First-principles data

| formula | space group | case | experiment | theory | remark | result |
|---|---|---|---|---|---|---|
| β-strontium carbodiimide | - | - | - | HSE06 | - | calculated band gap E_g 4.43 eV |
| LiOH (anhydrous lithium hydroxide) | P4/nmm, no. 129 | - | - | DD-r2SCANH | - | calculated band gap E_g 9.10 eV |
| CaAlSi | P6_3/mmc, no. 194 | - | - | r2SCAN | - | E_form -0.43 eV per atom |
| zb-Ga3InN4 layer (thickness d = 20 µm, doping N = 2 × 10¹⁵ cm⁻³) | - | - | - | Band-to-band tunnelling model with HSE06 gap and PBE momentum matrix elements | - | log10 tunnel current at BV -10.6 A/cm² |
| CrB-type zirconium monosilicide | - | - | volume = 17.49 Å³/atom (diffraction) | r2SCAN+rVV10 | - | atomic volume 17.5 Å3/atom |
| Lu2CdSe4 | Fd-3m | - | density = 6.76 g/cm³ (spinel, X-ray density) | r2SCAN+rVV10 | - | mass density 6.80 g/cm³; energy above the convex hull of competing phases -5 meV per atom; atomization energy per atom 4.75 eV per atom |
| monovacancy (3-fold site) in HfO2 of thickness 5 nm atop SiO2 of thickness 3.35 nm | - | - | - | HSE06 defect levels and relaxation energies in a Poisson and trap-rate device model | - | memory window 4.73 V; log10 of the retention time in seconds 7.72; log10 erase time (s) 0.0798 |
| Hf2Pd3Au3 | Pmm2 | - | - | PBE | - | atomic volume 17.3 Å3/atom |
| SrSbS3 | Cc, no. 9 | - | - | r2SCAN+rVV10 | - | mass density 3.62 g/cm³; atomization energy per atom 3.91 eV per atom |
| GaAlSeS2 | R-3m, no. 166 | - | - | HSE06 | - | calculated band gap E_g 2.52 eV |
| CsCaAl4Ge4 | P4/mmm, no. 123 | (001) facet | - | PBE | - | surface energy σ 0.18 J/m^2 |
| chalcopyrite copper aluminium ditelluride | - | - | - | r2SCAN+rVV10 | - | net spin moment 0.00 Bohr magnetons per atom |
| ⅔ CN + ⅓ Sb on the Si face of 3C-SiC(111) | - | - | - | Our DFT code (r2SCAN) | - | IE 9.37 eV; surface electron affinity 7.66 eV |
| SrAl2S4 (strontium thioaluminate) | I-42d, no. 122 | - | - | r2SCAN | - | E_form -1.61 eV per atom |
| 3C-SiC, doped with 10^19 cm⁻³ Ga, grown at 2200 °C with anion share 1 | - | - | - | HSE06 defect energies in mass action | - | log10 of the hole concentration in cm⁻³ 18.20; dopant supersaturation -0.328 eV |
| Cu2ScAlO4 | C2/m, no. 12 | (111) facet | - | HSE06, with the vacuum from r2SCAN | - | E_vac − E_VBM (HSE06) 5.25 eV; HSE06 electron affinity 1.89 eV |
| Zr2HgH2 | I4/mmm, no. 139 | - | - | r2SCAN+rVV10 | - | net spin moment 0.00 Bohr magnetons per atom |
| Mg3BN3 (magnesium boronitride) | P4/mmm, no. 123 | - | - | HSE06 | - | calculated band gap E_g 1.26 eV |
| Pd on Pd(100), at 560 K and 0.2 ML/s | - | - | - | VASP (PBE) | - | intralayer diffusion barrier 0.737 eV; log₁₀(N_isl/cm⁻²) 11.82; uncovered seed fraction at 1 ML 4.94 %; proportion of atoms entering the seed by place exchange 0.0 % |
| Ag3Mo2O8 | P-1, no. 2 | - | - | r2SCAN | - | net spin moment 0.00 Bohr magnetons per atom |
| Ag2ZnBr4 | Fd-3m, no. 227 | - | - | r2SCAN+rVV10, fully quasi-harmonic | - | r2SCAN full-QHA average linear CTE at 300 K 16.1 ppm/°C |
| BiTaBr6 | P-6m2 | (0001) surface | - | optB86b-vdW | perhaps lowered by a distortion | surface energy σ 0.06 J/m^2 |
| TmAgS2 | I41md | - | - | a learned potential, on slabs that it relaxed and DFT didn't | - | ⟨γ⟩_Wulff (MLIP-relaxed slabs, not DFT-relaxed) 0.63 J/m^2; percentage area of the dominant form in the equilibrium habit, from slabs optimised with a machine-learned interatomic potential and not DFT 74 %; equilibrium crystal shape (ECS) flatness (slabs relaxed by ML potential, not DFT) 1; elongation of the Wulff construction from slabs optimized with a machine learning interatomic potential but not with DFT 1.02; sphericity Ψ of the Wulff construction from slabs optimized with a machine-learned interatomic potential and not with DFT 0.90 |
| Li3YBr6 | C2/m | - | - | r2SCAN+rVV10 | - | net spin moment 0.00 Bohr magnetons per atom |